DFT results

With LDA+U, we obtain for CrMoO3S3 (space group Pm, No. 6) (remark: doubtful: the gap is so narrow that the bands may be crossed or inverted) a calculated minimum direct band gap of 0.098 eV.

With r2SCAN+rVV10, we obtain for PbGe3Se4 (space group Pm, No. 6) a calculated minimum direct band gap of 1.109 eV.

Calculations on SnGeSi2O8 (space group Cmmm, No. 65) with HSEsol yield a calculated minimum direct band gap of 4.024 eV.

With HSE06@PBE, we obtain for magnesium phosphide (Mg3P2) (space group Pn-3m, No. 224) (under biaxial strain of +0.75% in the (111) plane) a calculated minimum direct band gap of 1.855 eV. As measured, unstrained Mg3P2 (Ia-3) has a band gap of 1.6 eV (approximate value).

Calculations on ordered Sc0.5Ga0.5N (space group R3m, No. 160) with HSEsol yield a calculated minimum direct band gap of 3.176 eV.

With DFT (r2SCAN), we obtain for GaNaSe2 (space group I4/mcm, No. 140) a calculated minimum direct band gap of 2.185 eV.

Calculations on PbTlI2Br (space group P4/mmm, No. 123) with PBE0@PBE yield a calculated minimum direct band gap of 2.370 eV.

With DFT (PBEsol), we obtain for InPO4 (space group Pnma) (+1.2% uniaxial strain along [010]) a calculated minimum direct band gap of 2.971 eV.

Calculations on trigonal indium(III) sulfide (space group P-3m1, No. 164) (under biaxial strain of +1% in the (0001) plane) with GW (G0W0 from LDA) yield a calculated minimum direct band gap of 1.766 eV. Experimentally, unstrained In2S3 (β, I41/amd) has a smallest direct gap of 2.03 eV (300 K, optical).

Calculations on GeSi7C8 (space group P3m1) (+2.25% shear strain between [1-100] and [0001]) with GLLB-SC yield a calculated minimum direct band gap of 4.524 eV.

Calculations on AgSe2NbO7 (space group Cmcm, No. 63) with hybrid DFT (HSE06) yield a calculated minimum direct band gap of 2.780 eV. As measured, AgSe2NbO7 (Cmcm) has a band gap of 3.12 eV (powder, 295 K, diffuse reflectance).

Calculations on PbSiP2 (space group R3m) (+0.8% biaxial strain in the (0001) plane) with optB88-vdW yield a calculated minimum direct band gap of 0.534 eV.